| Formula | Symmetry | System | Theory | Remark | Result | experimental value |
|---|---|---|---|---|---|---|
| GaAl2N3 | I-4m2, no. 119 | -2% (001) biaxial strain | MS2 | - | calculated bandgap 3.4 eV | GaAl2N3 (alloy, P63mc): band gap = 4.87 eV (film, optical transmittance and reflectance) |
| SrS | R3m, no. 160 | - | evGW0@PBEsol | - | calculated bandgap 4.1 eV | SrS (Fm-3m): band gap = 4.1 eV |
| ZrTa3B4 | Pmm2, no. 25 | - | PET-OMat-S (machine-learned potential) | - | bulk modulus 247 GPa | - |
| ScGaAl2N4 | P2/m | - | PBEsol | - | S-wave velocity of the polycrystalline material 5.781 km s⁻¹; Debye temperature (elastic) 905.0 K | - |
| InGa6As7 | I-4m2 | - | r2SCAN | - | lowest optical-branch frequency at the BZ center (negative for an imaginary mode) 44.39 1/cm; lattice thermal conductivity (κxx + κyy + κzz)/3 at room temperature 22.44 W/(m·K); lattice thermal conductivity perpendicular to the c axis at room temperature 26.56 W/(m·K); isotopically pure lattice thermal conductivity κ_pure at room temperature, averaged over x, y and z 22.77 W/(m·K) | - |
| Ca2OPo | P4/nmm, no. 129 | - | r2SCAN | doubtful | hole effective mass mh* harmonically averaged over directions 0.642 m₀ | - |
| Ti3ZnN | P6_3/mmc, no. 194 | - | r²SCAN+D3(BJ)-ATM | - | density of states within about 0.2 eV of the Fermi energy 0.357 states/eV per atom | - |
| V3Fe | Pm-3n, no. 223 | biaxially strained by -2.25% in the (001) plane, cell otherwise fixed | r2SCAN | - | ⟨dNN⟩ 2.335 angstrom; min. V–1NN distance 2.255 angstrom; longest V–neighbour distance in the first coordination sphere 2.805 angstrom | - |